DFT results

Calculations on breithauptite (NiSb) (P63/mmc) (+2% biaxial strain in the (0001) plane) with r²SCAN yield a lattice constant a of 4.004 Å, a lattice constant c of 5.043 Å, a density of 8.557 g/cm³, a mean distance to the nearest neighbour of 2.578 Å, a shortest distance from Ni to its first shell of neighbours of 2.522 Å and a longest distance from Ni to its first shell of neighbours of 2.633 Å. Measurements on unstrained NiSb (NiAs type, P63/mmc) find a = 3.948, c = 5.15 Å. Measurements on unstrained NiSb (breithauptite, P63/mmc) find a density of 8.639 g/cm³ (X-ray density).
Calculations on silver chromium disulfide (R3m) (-2% biaxial strain in the (0001) plane) with PBEsol yield a lattice constant a of 3.406 Å, a lattice constant c of 20.32 Å, a density of 5.466 g/cm³, a mean distance to the nearest neighbour of 2.362 Å, a shortest distance from Cr to its first shell of neighbours of 2.337 Å and a longest distance from Cr to its first shell of neighbours of 2.387 Å. When unstrained AgCrS2 (trigonal layered R3m) is measured, a = 3.499, c = 20.549 Å (ceramic, 300 K, powder XRD).
Calculations on PbSnSeTe (R3m) (-1.2% uniaxial strain along [0001]) with rev-vdW-DF2 yield a lattice constant a of 4.452 Å, a lattice constant c of 21.45 Å, a density of 7.205 g/cm³, a mean distance to the nearest neighbour of 3.082 Å, a shortest distance from Sn to its first shell of neighbours of 3.030 Å and a longest distance from Sn to its first shell of neighbours of 3.173 Å.
Calculations on Zn5S4Se (R3m) with PBE yield a lattice constant a of 3.891 Å, a lattice constant c of 47.77 Å, a density of 4.249 g/cm³ and a mean distance to the nearest neighbour of 2.368 Å.
Calculations on Hf$_5$ZrN$_6$ (hafnium zirconium nitride) (C2/m) (-2% biaxial strain in the (001) plane) with PBEsol yield a lattice constant a of 5.403 Å, a lattice constant b of 9.363 Å, a lattice constant c of 5.585 Å, a density of 13.26 g/cm³, a mean distance to the nearest neighbour of 2.214 Å and a shortest distance from Zr to its first shell of neighbours of 2.266 Å.
Calculations on rhombohedral lanthanum gallium oxide (R$\bar{3}$c) (-1.5% biaxial strain in the (0001) plane) with PBEsol yield a lattice constant a of 5.443 Å, a lattice constant c of 13.42 Å, a density of 7.427 g/cm³, a mean distance to the nearest neighbour of 2.043 Å, a shortest distance from La to its first shell of neighbours of 2.384 Å and a longest distance from La to its first shell of neighbours of 2.384 Å. Experiment gives unstrained LaGaO3 (R-3c) a = 5.543, c = 13.433 Å (diffraction). Experiment gives unstrained LaGaO3 (perovskite, Pnma) a density of 7.208 g/cm³ (from unit-cell volume).
Calculations on ordered CdS$_{0.8}$Se$_{0.2}$ (R3m) with PBE yield a lattice constant a of 4.231 Å, a lattice constant c of 51.87 Å, a density of 4.765 g/cm³, a mean distance to the nearest neighbour of 2.578 Å, a shortest distance from Se to its first shell of neighbours of 2.644 Å and a longest distance from Se to its first shell of neighbours of 2.680 Å.
Calculations on LaLuO3 (P3m1) with PBE yield a lattice constant a of 3.764 Å, a lattice constant c of 5.996 Å, a density of 8.168 g/cm³ and a longest distance from Lu to its first shell of neighbours of 2.200 Å.
With PBE+U, we obtain for Gd$_3$CdAlS$_7$ (gadolinium cadmium aluminum sulfide) (P6$_3$) a lattice constant a of 9.841 Å and a lattice constant c of 6.299 Å.
With PBE+D3(BJ), we obtain for AlB$_2$N$_3$ (P6$_3$/mmc) (at 1.5 GPa) a lattice constant a of 2.757 Å, a lattice constant c of 19.47 Å, a density of 2.347 g/cm³, a mean distance to the nearest neighbour of 1.592 Å, a shortest distance from Al to its first shell of neighbours of 1.592 Å and a longest distance from Al to its first shell of neighbours of 1.592 Å.
With PBE, we obtain for ZrWB$_4$ (zirconium tungsten boride) (P$\bar{6}$m2) a lattice constant a of 3.067 Å, a lattice constant c of 14.92 Å, a density of 8.697 g/cm³, a mean distance to the nearest neighbour of 1.980 Å, a shortest distance from B to its first shell of neighbours of 1.771 Å and a longest distance from B to its first shell of neighbours of 1.859 Å.
With r²SCAN, we obtain for Y2OTe2 (P-6m2) (+2% uniaxial strain along [0001]) a lattice constant a of 3.994 Å, a lattice constant c of 10.21 Å, a density of 5.284 g/cm³, a mean distance to the nearest neighbour of 2.740 Å, a shortest distance from Te to its first shell of neighbours of 3.030 Å and a longest distance from Te to its first shell of neighbours of 3.142 Å.
Calculations on BaZrTe6 (Amm2) (+1.5% biaxial strain in the (001) plane) with PBE+D3(BJ) yield a lattice constant a of 4.376 Å, a lattice constant b of 4.390 Å, a lattice constant c of 25.89 Å, a density of 6.637 g/cm³, a mean distance to the nearest neighbour of 3.116 Å and a shortest distance from Zr to its first shell of neighbours of 2.927 Å.
Calculations on lead zirconate titanate 50/50 (Pmm2) (+1.2% biaxial strain in the (001) plane) with PBE yield a lattice constant a of 4.073 Å, a lattice constant b of 8.066 Å, a lattice constant c of 4.362 Å, a density of 7.526 g/cm³, a mean distance to the nearest neighbour of 2.047 Å and a shortest distance from Pb to its first shell of neighbours of 2.484 Å.
With PBE, we obtain for B-diniobium pentoxide (C2/c) a lattice constant a of 12.88 Å, a lattice constant b of 4.941 Å, a lattice constant c of 5.636 Å, a density of 5.067 g/cm³, a mean distance to the nearest neighbour of 1.864 Å and a β of the conventional cell of 103.7 °. Experimentally, Nb2O5 (C2/c) has a = 12.73 Å (crystal structure determination, on the paper's own axes) and a density of 5.29 g/cm³ (B, X-ray).
With LDA, we obtain for PbPd$_3$S$_4$ (lead palladium sulfide) (Pmmm) a lattice constant a of 3.441 Å, a lattice constant b of 3.620 Å, a lattice constant c of 13.07 Å, a density of 6.676 g/cm³ and a mean distance to the nearest neighbour of 2.348 Å.